Computed values

compound & symmetry & case & measured & theory & remark & result \\
\hline
Ca2CdSnN & P4/mmm & - & - & PBEsol & - & wavenumber of the lowest-lying optical phonon at the Brillouin zone centre (negative if imaginary) 57.92 1/cm \\
monoclinic MgGaTlSe$_2$Te$_2$ & C2 & +4.5% shear deformation between [001] and [010] & - & HSE06 & - & wavenumber of the lowest-lying optical phonon at the Brillouin zone centre (negative if imaginary) 52.39 1/cm \\
tetragonal Ga$_2$N & I4$_1$/amd & - & - & HSE06 & - & wavenumber of the lowest-lying optical phonon at the Brillouin zone centre (negative if imaginary) -256.1 1/cm \\
rhombohedral Mg$_2$Zn$_3$O$_5$ & R$\bar{3}$m & - & - & PBEsol & - & wavenumber of the lowest-lying optical phonon at the Brillouin zone centre (negative if imaginary) 85.12 1/cm; lattice thermal conductivity (κ$_{xx}$ + κ$_{yy}$ + κ$_{zz}$)/3 at 300 K 7.270 W m⁻¹ K⁻¹; κ$_L$ perpendicular to c at 300 K 8.175 W m⁻¹ K⁻¹; lattice thermal conductivity parallel to c (300 K) 5.459 W m⁻¹ K⁻¹; lattice thermal conductivity (κ$_{xx}$ + κ$_{yy}$ + κ$_{zz}$)/3 at 300 K with one isotope per element 7.410 W m⁻¹ K⁻¹ \\
KBiO2 & C2/c & - & - & r2SCAN & - & wavenumber of the lowest-lying optical phonon at the Brillouin zone centre (negative if imaginary) 65.71 1/cm; lattice thermal conductivity (κ$_{xx}$ + κ$_{yy}$ + κ$_{zz}$)/3 at 300 K 2.339 W m⁻¹ K⁻¹; lattice thermal conductivity (κ$_{xx}$ + κ$_{yy}$ + κ$_{zz}$)/3 at 300 K with one isotope per element 2.342 W m⁻¹ K⁻¹ \\
beta-Ga$_2$Se$_3$ & Cc & +3% (010) biaxial strain & unstrained Ga2Se3 (F-43m): refractive index 2.7 (Wemple-DiDomenico fit to the index from reflectance below the gap); unstrained Ga2Se3 (phase not stated): electronic permittivity 8.9 & r2SCAN & - & wavenumber of the lowest-lying optical phonon at the Brillouin zone centre (negative if imaginary) 54.97 1/cm; average high-frequency dielectric constant 6.860; static refractive index n(0) averaged over directions 2.619 \\
YNbO4 & F-43m & - & - & PBEsol & - & wavenumber of the lowest-lying optical phonon at the Brillouin zone centre (negative if imaginary) 54.37 1/cm; average high-frequency dielectric constant 2.346; static refractive index n(0) averaged over directions 1.532; optical birefringence (extraordinary minus ordinary) 0.000 \\
rhombohedral NiAu$_2$In$_4$ & R$\bar{3}$m & - & - & HSE06 & - & wavenumber of the lowest-lying optical phonon at the Brillouin zone centre (negative if imaginary) 55.92 1/cm \\
trigonal MgAs$_2$O$_6$ & P$\bar{3}$1m & -2.4% axial strain along [11$\bar{2}$0] at fixed cross-section & - & HSE06 & - & wavenumber of the lowest-lying optical phonon at the Brillouin zone centre (negative if imaginary) 204.9 1/cm \\
In2Al2N3Sb & Pm & - & - & r2SCAN & - & wavenumber of the lowest-lying optical phonon at the Brillouin zone centre (negative if imaginary) 66.39 1/cm \\
monoclinic CrCuTe$_4$ & P2/m & +3% (100) biaxial strain & - & MACE-MPA-0 (machine-learned potential) & - & wavenumber of the lowest-lying optical phonon at the Brillouin zone centre (negative if imaginary) 46.71 1/cm \\
cubic AuIn$_2$ & Fm$\bar{3}$m & +0.5% (110) biaxial strain & - & PBEsol & - & wavenumber of the lowest-lying optical phonon at the Brillouin zone centre (negative if imaginary) 114.1 1/cm \\
monoclinic SnGeSi & C2/m & - & - & GFN1-xTB (tight binding) & - & wavenumber of the lowest-lying optical phonon at the Brillouin zone centre (negative if imaginary) 49.14 1/cm \\
tetragonal BaTiN2 & P4/nmm, tetragonal & - & - & PBEsol & - & wavenumber of the lowest-lying optical phonon at the Brillouin zone centre (negative if imaginary) 80.91 1/cm \\
Sr2RuAlO6 & Fm-3m & +1% biaxial strain in the (001) plane & - & HSE12s & not the ground state & wavenumber of the lowest-lying optical phonon at the Brillouin zone centre (negative if imaginary) 41.49 1/cm \\
trigonal Si$_{11}$C & P3m1 & - & - & MACE-MPA-0 (machine-learned potential) & - & wavenumber of the lowest-lying optical phonon at the Brillouin zone centre (negative if imaginary) 68.21 1/cm \\
rock-salt YN & Fm-3m & +1.5% biaxial strain in the (001) plane, other dimensions held & - & r2SCAN & - & wavenumber of the lowest-lying optical phonon at the Brillouin zone centre (negative if imaginary) 152.1 1/cm \\
cubic AlNbO$_4$ & F$\bar{4}$3m & - & - & LDA & - & wavenumber of the lowest-lying optical phonon at the Brillouin zone centre (negative if imaginary) 50.94 1/cm; average high-frequency dielectric constant 2.333; static refractive index n(0) averaged over directions 1.527; optical birefringence (extraordinary minus ordinary) 0.000 \\
SnTaAsO6 & P312 & - & - & SOGGA & - & wavenumber of the lowest-lying optical phonon at the Brillouin zone centre (negative if imaginary) -85.59 1/cm \\
tetragonal Mg$_2$NbPd$_3$ & P4/mmm & +2% (100) biaxial strain & - & r2SCAN & - & wavenumber of the lowest-lying optical phonon at the Brillouin zone centre (negative if imaginary) 77.67 1/cm \\
TiCu3 & Pmmn & - & - & PET-OMAD-S (machine-learned potential) & - & wavenumber of the lowest-lying optical phonon at the Brillouin zone centre (negative if imaginary) 113.1 1/cm \\
tetragonal CaTa$_2$O$_6$ & P4/mmm & - & - & PBEsol & - & wavenumber of the lowest-lying optical phonon at the Brillouin zone centre (negative if imaginary) -38.29 1/cm; average high-frequency dielectric constant 5.226; static refractive index n(0) averaged over directions 2.286; optical birefringence (extraordinary minus ordinary) -0.002 \\
wurtzite BeS & P6$_3$mc & pressure: 3 GPa & - & PBEsol & - & wavenumber of the lowest-lying optical phonon at the Brillouin zone centre (negative if imaginary) 154.4 1/cm; lattice thermal conductivity (κ$_{xx}$ + κ$_{yy}$ + κ$_{zz}$)/3 at 300 K 187.9 W m⁻¹ K⁻¹; κ$_L$ perpendicular to c at 300 K 194.8 W m⁻¹ K⁻¹; lattice thermal conductivity parallel to c (300 K) 174.1 W m⁻¹ K⁻¹; lattice thermal conductivity (κ$_{xx}$ + κ$_{yy}$ + κ$_{zz}$)/3 at 300 K with one isotope per element 211.0 W m⁻¹ K⁻¹ \\
tetragonal Zn$_2$SSe & P$\bar{4}$m2 & - & - & r2SCAN & - & wavenumber of the lowest-lying optical phonon at the Brillouin zone centre (negative if imaginary) 64.23 1/cm; average high-frequency dielectric constant 5.916; static refractive index n(0) averaged over directions 2.432; optical birefringence (extraordinary minus ordinary) -0.006 \\
rhombohedral ZnAl & R$\bar{3}$m & - & - & PBEsol & - & wavenumber of the lowest-lying optical phonon at the Brillouin zone centre (negative if imaginary) 73.82 1/cm; phonon-limited basal-plane resistivity at 300 K 4.861 micro-ohm cm; c-axis ρ$_e$-ph at 300 K 3.994 micro-ohm cm; electron-phonon mass enhancement parameter λ 0.466; electron mean free path at 300 K 15.46 nm \\
orthorhombic Ga$_5$BP$_6$ & Pmm2 & - & - & PBEsol & - & wavenumber of the lowest-lying optical phonon at the Brillouin zone centre (negative if imaginary) 77.62 1/cm \\
MgZn4O5 & I-4m2 & - & - & r2SCAN & - & wavenumber of the lowest-lying optical phonon at the Brillouin zone centre (negative if imaginary) 89.48 1/cm; average high-frequency dielectric constant 3.983; static refractive index n(0) averaged over directions 1.996 \\
2H-AgAlO$_2$ & - & uniaxially strained by +3% along [0001] & - & PBEsol+D3(BJ) & - & wavenumber of the lowest-lying optical phonon at the Brillouin zone centre (negative if imaginary) 59.25 1/cm; average high-frequency dielectric constant 6.215; static refractive index n(0) averaged over directions 2.493; optical birefringence (extraordinary minus ordinary) -0.087 \\
GdPt5Al2 & I4/mmm & - & - & HSE06 & - & wavenumber of the lowest-lying optical phonon at the Brillouin zone centre (negative if imaginary) 73.70 1/cm \\
orthorhombic SrAlGaPo$_4$ & I222 & - & - & HISS & - & wavenumber of the lowest-lying optical phonon at the Brillouin zone centre (negative if imaginary) 29.14 1/cm \\
rhombohedral Mg$_2$CdZnO$_4$ & R$\bar{3}$m & pressure: 5 GPa & - & PBEsol & - & wavenumber of the lowest-lying optical phonon at the Brillouin zone centre (negative if imaginary) 94.28 1/cm; lattice thermal conductivity (κ$_{xx}$ + κ$_{yy}$ + κ$_{zz}$)/3 at 300 K 9.016 W m⁻¹ K⁻¹; κ$_L$ perpendicular to c at 300 K 10.45 W m⁻¹ K⁻¹; lattice thermal conductivity parallel to c (300 K) 6.152 W m⁻¹ K⁻¹; lattice thermal conductivity (κ$_{xx}$ + κ$_{yy}$ + κ$_{zz}$)/3 at 300 K with one isotope per element 9.281 W m⁻¹ K⁻¹ \\
trigonal CaMg$_2$PAs & P3m1 & - & - & PBEsol & - & wavenumber of the lowest-lying optical phonon at the Brillouin zone centre (negative if imaginary) 134.3 1/cm; average high-frequency dielectric constant 8.685; static refractive index n(0) averaged over directions 2.947 \\